We ran LDA+SOC on cubic Fe3Ge (Pm-3m) and found that its D(E) averaged from about 0.2 eV below to about 0.2 eV above E_F is 0.949 states/eV per atom, its largest single-site spin moment (m_max) is 2.093 μ_B and its largest orbital moment magnitude on any atom is 0.068 μ_B. In the lab, it shows an ordered moment of 2.2 μB (for Fe, by magnetisation measurements).
We ran vdW-DF-cx on Heusler-type Mn3Si (-2.4% uniaxial strain along [001]) and found that its D(E) averaged from about 0.2 eV below to about 0.2 eV above E_F is 1.123 states/eV per atom, its mean Fermi speed is 1.740 10⁵ m/s, its degree of spin polarisation around E_F is 57.33 % and its largest single-site spin moment (m_max) is 2.043 μ_B. Experimentally, unstrained Mn3Si (Fm-3m) has an ordered moment of 0.19 μB (single crystal, for Mn, single-crystal neutron diffraction).
When tetragonal AlBi2Tl (I-42d) is calculated with WC, the D(E) averaged from about 0.2 eV below to about 0.2 eV above E_F is 0.118 states/eV per atom.
We ran AM05 on tetragonal ordered W0.375Mo0.625 (P4mm) (on the lattice of Ta3Mo5) (remark: doubtful) and found that its D(E) averaged from about 0.2 eV below to about 0.2 eV above E_F is 0.531 states/eV per atom.
We ran vdW-DF on tetragonal AgNb (P4/nmm) and found that its D(E) averaged from about 0.2 eV below to about 0.2 eV above E_F is 0.748 states/eV per atom.
We ran HSE06 on orthorhombic Pt2Zr (Immm) and found that its D(E) averaged from about 0.2 eV below to about 0.2 eV above E_F is 0.408 states/eV per atom, its mean Fermi speed is 4.874 10⁵ m/s, its Hill-averaged shear modulus G_H is 57.98 GPa, its Young's modulus E in the Hill approximation is 158.5 GPa and its ν_H is 0.367.
When rhombohedral AgCu3LuMg (R3m) (on the lattice of MgScCu3Ag) is calculated with r²SCAN, the D(E) averaged from about 0.2 eV below to about 0.2 eV above E_F is 0.465 states/eV per atom.
When orthorhombic Ba2CuO3 (Immm) (+0.5% uniaxial strain along [001]) is calculated with r²SCAN+rVV10, the D(E) averaged from about 0.2 eV below to about 0.2 eV above E_F is 0.114 states/eV per atom, the strain energy per atom is 0.170 meV atom⁻¹ and the uniaxial stress (tension positive) is 0.658 GPa.